Crystal, Symmetry, Case, Method, Remark, Result, measured
MgCd2GeO4, Amm2, -, DFT (PBE), doubtful, length of lattice vector c 9.326 angstrom, -
Hf3Ti2N5, R-3m, -1% uniaxial strain along [11-20], DFT (PBE), -, length of lattice vector c 38.36 angstrom; density 10.69 g/cm³; mean nearest-neighbor separation 2.199 angstrom; distance from titanium to the closest atom in its first coordination shell 2.169 angstrom; longest Ti–X distance (X = first-shell neighbor) 2.199 angstrom; mean transverse strain ε_trans 0.254 %, -
GaAl, R-3m, -2% biaxial strain in the (0001) plane, DFT (PBEsol), "doubtful: the k-mesh, or the interpolation on it, may be too coarse", length of lattice vector c 14.29 angstrom; density 4.696 g/cm³; mean nearest-neighbor separation 2.879 angstrom; distance from aluminum to the closest atom in its first coordination shell 2.879 angstrom; longest Al–X distance (X = first-shell neighbor) 2.905 angstrom; strain perpendicular to the (0001) plane 5.066 %, -
BaCaVO4, I4mm, (100)-plane biaxial strain: +3%, DFT (PBEsol), -, length of lattice vector c 13.08 angstrom; density 5.042 g/cm³; mean nearest-neighbor separation 2.095 angstrom; distance from calcium to the closest atom in its first coordination shell 2.450 angstrom; longest Ca–X distance (X = first-shell neighbor) 2.921 angstrom; strain perpendicular to the (100) plane -1.571 %, -
MnSe, P6_3/mmc, (10-10)-plane biaxial strain: +0.5%, DFT (PBEsol), -, length of lattice vector c 6.079 angstrom; density 6.241 g/cm³; mean nearest-neighbor separation 2.606 angstrom; distance from selenium to the closest atom in its first coordination shell 2.606 angstrom; longest Se–X distance (X = first-shell neighbor) 2.615 angstrom; strain perpendicular to the (10-10) plane -0.376 %, "unstrained MnSe (NiAs type, P63/mmc): a = 3.87, c = 6.3 Å (powder, 4.2 K, neutron diffraction); unstrained MnSe (cubic, Fm-3m): density = 5.45 g/cm³ (298 K)"
KFe2As2, I4/mmm, +1% uniaxial strain along [100], DFT (PBEsol), -, length of lattice vector c 13.79 angstrom; density 5.286 g/cm³; mean nearest-neighbor separation 2.511 angstrom; distance from potassium to the closest atom in its first coordination shell 3.337 angstrom; longest K–X distance (X = first-shell neighbor) 3.929 angstrom; mean transverse strain ε_trans -0.397 %, "unstrained KFe2As2 (I4/mmm): a = 3.825, c = 13.785 Å (1.7 K, neutron powder diffraction)"
MgY2Ge2, P4/mbm, -3% biaxial strain in the (100) plane, DFT (PBEsol), -, length of lattice vector c 4.063 angstrom; density 5.517 g/cm³; mean nearest-neighbor separation 2.699 angstrom; distance from magnesium to the closest atom in its first coordination shell 2.768 angstrom; longest Mg–X distance (X = first-shell neighbor) 2.926 angstrom; strain perpendicular to the (100) plane 2.304 %, -
YMnBi2, I4/mmm, (100)-plane biaxial strain: +1.5%, DFT (PBE), -, length of lattice vector c 21.51 angstrom; density 8.792 g/cm³; mean nearest-neighbor separation 3.047 angstrom; distance from manganese to the closest atom in its first coordination shell 2.891 angstrom; longest Mn–X distance (X = first-shell neighbor) 3.571 angstrom; strain perpendicular to the (100) plane -1.322 %, -
HfTiVN3, P3m1, (10-10)-plane biaxial strain: +1.6%, r2SCAN meta-GGA, -, length of lattice vector c 7.453 angstrom; density 8.693 g/cm³; mean nearest-neighbor separation 2.134 angstrom; distance from vanadium to the closest atom in its first coordination shell 2.100 angstrom; longest V–X distance (X = first-shell neighbor) 2.168 angstrom; strain perpendicular to the (10-10) plane -1.076 %, -
YSc2N3, P4/mmm, (100)-plane biaxial strain: -0.75%, DFT (PBEsol), -, length of lattice vector c 13.68 angstrom; density 5.042 g/cm³; mean nearest-neighbor separation 2.237 angstrom; distance from scandium to the closest atom in its first coordination shell 2.164 angstrom; longest Sc–X distance (X = first-shell neighbor) 2.349 angstrom; strain perpendicular to the (100) plane 0.387 %, -
La2Pt3Pd3, P-4m2, -2% biaxial strain in the (100) plane, DFT-LDA, -, length of lattice vector c 8.068 angstrom; density 14.14 g/cm³; mean nearest-neighbor separation 2.858 angstrom; distance from platinum to the closest atom in its first coordination shell 2.858 angstrom; longest Pt–X distance (X = first-shell neighbor) 2.935 angstrom; strain perpendicular to the (100) plane 2.458 %, -
HfNi2Si2, I4/mmm, (100)-plane biaxial strain: +3%, DFT (PBEsol), -, length of lattice vector c 9.892 angstrom; density 8.610 g/cm³; mean nearest-neighbor separation 2.388 angstrom; distance from hafnium to the closest atom in its first coordination shell 2.870 angstrom; longest Hf–X distance (X = first-shell neighbor) 3.188 angstrom; strain perpendicular to the (100) plane -3.226 %, -
Fe6Co6PtNi, P4mm, uniaxial strain ∥ [100]: +3%, DFT (PBE), -, length of lattice vector c 20.04 angstrom; density 9.426 g/cm³; mean nearest-neighbor separation 2.460 angstrom; distance from iron to the closest atom in its first coordination shell 2.413 angstrom; longest Fe–X distance (X = first-shell neighbor) 2.499 angstrom; mean transverse strain ε_trans -1.203 %, -
Mo2Ni3P, P6_3/mmc, (10-10)-plane biaxial strain: -0.75%, DFT (PBEsol), -, length of lattice vector c 7.260 angstrom; density 9.556 g/cm³; mean nearest-neighbor separation 2.396 angstrom; distance from phosphorus to the closest atom in its first coordination shell 2.270 angstrom; longest P–X distance (X = first-shell neighbor) 2.278 angstrom; strain perpendicular to the (10-10) plane 0.699 %, "unstrained Mo2Ni3P (MgZn2 type, P63/mmc): a = 4.688, c = 7.601 Å (X-ray diffraction), density = 9.15 g/cm³ (X-ray density, X-ray diffraction)"
PdSeS, Pca2_1, (001)-plane biaxial strain: +1.6%, rev-vdW-DF2, doubtful, length of lattice vector c 7.050 angstrom, -
MnFe4Pd2Ni3, P4mm, uniaxial strain ∥ [100]: +2.25%, DFT (PBE), -, length of lattice vector c 17.68 angstrom; density 8.736 g/cm³; mean nearest-neighbor separation 2.560 angstrom; distance from iron to the closest atom in its first coordination shell 2.509 angstrom; longest Fe–X distance (X = first-shell neighbor) 2.706 angstrom; mean transverse strain ε_trans -0.645 %, -
MnIn2TiO6, P-6m2, uniaxial strain ∥ [11-20]: -3%, DFT-LDA, -, length of lattice vector c 12.01 angstrom; density 6.316 g/cm³; mean nearest-neighbor separation 1.960 angstrom; distance from oxygen to the closest atom in its first coordination shell 1.874 angstrom; longest O–X distance (X = first-shell neighbor) 2.232 angstrom; mean transverse strain ε_trans 1.118 %, -
CuSnO2, P4mm, -3% uniaxial strain along [100], PBE+D3(BJ), -, length of lattice vector c 4.114 angstrom; density 5.913 g/cm³; mean nearest-neighbor separation 2.013 angstrom; distance from oxygen to the closest atom in its first coordination shell 1.915 angstrom; longest O–X distance (X = first-shell neighbor) 1.981 angstrom; mean transverse strain ε_trans 1.497 %, -
LaNi2Zn, P6_3/mmc, (10-10)-plane biaxial strain: +3%, DFT (PBE), -, length of lattice vector c 16.98 angstrom; density 7.759 g/cm³; mean nearest-neighbor separation 2.670 angstrom; distance from nickel to the closest atom in its first coordination shell 2.542 angstrom; longest Ni–X distance (X = first-shell neighbor) 2.734 angstrom; strain perpendicular to the (10-10) plane -2.564 %, -
AlB3N4, P-6m2, at 1 GPa, PBE+D3(BJ), doubtful, length of lattice vector c 13.01 angstrom; relative volume change -3.195 %, -
Ga2NAs, P3m1, (10-10)-plane biaxial strain: -1%, DFT (PBE), -, length of lattice vector c 6.037 angstrom; density 5.513 g/cm³; mean nearest-neighbor separation 2.106 angstrom; distance from gallium to the closest atom in its first coordination shell 1.962 angstrom; longest Ga–X distance (X = first-shell neighbor) 2.181 angstrom; strain perpendicular to the (10-10) plane 0.875 %, -
RbSbF6, R-3, (10-10)-plane biaxial strain: +1.2%, DFT (PBEsol), -, length of lattice vector c 7.834 angstrom; density 3.969 g/cm³; mean nearest-neighbor separation 2.038 angstrom; distance from antimony to the closest atom in its first coordination shell 1.909 angstrom; longest Sb–X distance (X = first-shell neighbor) 1.910 angstrom; strain perpendicular to the (10-10) plane -0.534 %, "unstrained RbSbF6 (R-3): c = 7.861 Å (single crystal, single-crystal X-ray diffraction)"
VFeN2, P-4m2, -3% uniaxial strain along [100], DFT (PBEsol), -, length of lattice vector c 4.258 angstrom; density 5.736 g/cm³; mean nearest-neighbor separation 1.840 angstrom; distance from nitrogen to the closest atom in its first coordination shell 1.825 angstrom; longest N–X distance (X = first-shell neighbor) 1.874 angstrom; mean transverse strain ε_trans 1.181 %, -
MgCo6Ge6, P6/mmm, (10-10)-plane biaxial strain: +1%, DFT (PBEsol), -, length of lattice vector c 7.700 angstrom; density 8.097 g/cm³; mean nearest-neighbor separation 2.434 angstrom; distance from germanium to the closest atom in its first coordination shell 2.398 angstrom; longest Ge–X distance (X = first-shell neighbor) 2.609 angstrom; strain perpendicular to the (10-10) plane -0.625 %, "unstrained MgCo6Ge6 (P6/mmm): a = 5.071, c = 7.745 Å (diffraction)"